1. Pt<sub>5</sub>Si<sub>2</sub> (C2/c): MACE-MPA-0 (machine-learned potential) volume 15.2 Å³/atom
2. Sr<sub>2</sub>HfO<sub>4</sub> (I4/mmm), at a pressure of 15 GPa: r2SCAN meta-GGA shear modulus (Hill average) 92.34 GPa, Young's modulus (Hill average) 240.0 GPa, elastic constant C11 409.5 GPa, elastic constant C12 82.85 GPa, elastic constant C13 112.4 GPa
3. C<sub>10</sub>H<sub>24</sub>P<sub>2</sub>O<sub>4</sub> (C2/m), uniaxial strain ∥ [001]: +2%: rVV10 lattice constant a 12.18 Å, lattice constant b 8.562 Å, lattice constant c 8.161 Å, density 1.201 g/cm³, mean distance to the nearest neighbour 1.213 Å, shortest distance from O to its first shell of neighbours 1.270 Å
4. LuNi2 Laves phase (Fd-3m): HSEsol calculated band gap 0.00 eV
5. ZrCoSi (Pnma): PBEsol+DMFT largest lasting moment of a d shell in the paramagnet 0.165 μB, largest instantaneous moment of a d shell 1.415 μB, mass enhancement of the quasiparticles 1.214
6. scandium niobate (ScNbO<sub>4</sub>) (Cmmm), uniaxial strain ∥ [100]: +0.8%: HSE06 hybrid DFT calculated band gap 3.61 eV; vs experimental value: unstrained ScNbO4 (monoclinic wolframite-type, P2/c): band gap 4.8 eV (powder, UV-vis diffuse reflectance)
7. Zr2W3TiC6 (P4mm), on the lattice of Ta2W3TiC6: DFT-LDA density of states within about 0.4 eV of the Fermi level 0.355 states/eV per atom
8. neon (Ne) (Im-3m), +3% (001) biaxial strain: HSE06+D3 density 1.847 g/cm³; vs experimental value: unstrained Ne (fcc, Fm-3m): density 1.444 g/cm³
9. Ta3Zn (Pm-3n): PET-MAD-S 1.6 (machine-learned potential) shear modulus (Hill average) 59.59 GPa, Young's modulus (Hill average) 158.9 GPa, elastic constant C11 289.4 GPa, elastic constant C12 93.86 GPa, elastic constant C44 42.27 GPa, Poisson's ratio (Hill average) 0.334
10. RaMgSbH (P3m1): DFT (PBEsol) elastic Debye temperature 224.7 K
11. PtSnMoS6 (P3m1), on the lattice of PtSnMoSe6: r2SCAN meta-GGA calculated band gap 0.00 eV
12. lanthanum manganite (LaMnO<sub>3</sub>) (Pnma): DFT (PBEsol) net magnetic moment 0.76 μB/atom